DFT results

Ra₂LaSbO₆ in R3̄, No. 148 was studied in DFT (PBEsol) (remark: without LO-TO splitting), where its highest Γ-point phonon frequency equals 703 1/cm.
Within MS0, Pt₃Rh in Pm3̄m, No. 221 (at 2 GPa) is found to have an electronic density of states near the Fermi level (within about 0.2 eV) of 1.622 states/eV per atom.
Within DFT (r2SCAN), orthorhombic osmium diboride in Pmmn, No. 59 (at 3 GPa) is found to have an EPC constant λ of 0.479 and an average distance an electron travels between collisions at 300 K of 7.012 nm. Measurements on OsB2 (Pmmn) at ambient pressure find an electron–phonon coupling constant of 0.5 (by McMillan's formula, inverted McMillan formula).
HfSiGe2O8 in Cmmm was studied in DFT-LDA, where its average volume per atom equals 9.6 Å³ per atom.
Cu₈PdPt in P4/m, No. 83 (on the lattice of Ir8PdPt) was studied in DFT (r2SCAN) (remark: without LO-TO splitting), where its highest Γ-point phonon frequency equals 149 1/cm.
Within DFT (r2SCAN), WPd3 in I4/mmm (-1% uniaxial strain along [110]) is found to have an average volume per atom of 14.7 Å³ per atom.
Within DFT-LDA, YBiO₂I₂ in P4mm, No. 99 (+2% biaxial strain in the (001) plane) is found to have a strain energy of 7.722 meV per atom and an average in-plane stress (tensile positive) of 2.693 GPa.
Zn2SSe in P3m1 (+1.5% uniaxial strain along [0001]) was studied in DFT (PBEsol), where its average volume per atom equals 20.9 Å³ per atom.
Within DFT (PBEsol), barium gallate in Fd3̄m, No. 227 is found to have an E_f of -1.97 eV atom⁻¹.
PtRuNi₂Si₂ in P4mm, No. 99 was studied in vdW-DF-C09, where its electronic density of states near the Fermi level (within about 0.4 eV) equals 0.734 states/eV per atom.
HfTiRuPtSb₂ in Cc, No. 9 was studied in DFT (r2SCAN), where its average volume per atom equals 20.2 Å³ per atom.
Within DFT (PBEsol), PdCo2InSb in P3m1 is found to have an E_f of -0.09 eV atom⁻¹.
Within PET-OMAD-S (machine-learned potential), TiAg2 in P6/mmm is found to have an average volume per atom of 16.5 Å³ per atom.
Within DFT (PBEsol), cubic BaF2 in Fm-3m (-0.8% biaxial strain in the (110) plane) (remark: without LO-TO splitting) is found to have a highest Γ-point phonon frequency of 249 1/cm. When unstrained BaF2 (fluorite, Fm-3m) is measured, the highest zone-centre phonon is 240.9 cm⁻¹ (single crystal, 300 K, Raman spectroscopy).
Within DFT (PBEsol), AuAg₂Zn in I4̄m2, No. 119 is found to have an electronic density of states near the Fermi level (within about 0.2 eV) of 0.277 states/eV per atom, a Fermi velocity averaged over the Fermi surface of 12.75 10⁵ m/s, a polycrystalline shear modulus in the Voigt-Reuss-Hill approximation of 22.89 GPa, a Hill Young's modulus E_H of 64.89 GPa, a C11 of 140.3 GPa and a C12 of 130.8 GPa.
3R-tungsten disulfide in R3m, No. 160 (-1.2% uniaxial strain along [1-100]) was studied in HSE06+D3(BJ), where its calculated direct band gap equals 2.405 eV. Measurements on unstrained WS2 (3R, R3m) find a smallest direct gap of 2.06 eV (77 K, A exciton transition energy, exciton binding not added).